| formula | space group | functional | theoretical least direct gap [eV] | theoretical band gap with spin-orbit coupling [eV] | experimental value |
|---|---|---|---|---|---|
| orthorhombic Cd3 O4 Zn1 | Pmn2₁, No. 31 | HSE06 hybrid DFT | 1.31 | 1.30 | Cd3 O4 Zn1 (alloy, Fm-3m): optical gap = 2.8 eV |
| cristobalite-type germania | P4₁2₁2, No. 92 | HSE06 hybrid DFT | 5.45 | 5.45 | GeO2 (rutile, P42/mnm): band gap = 4.68 eV |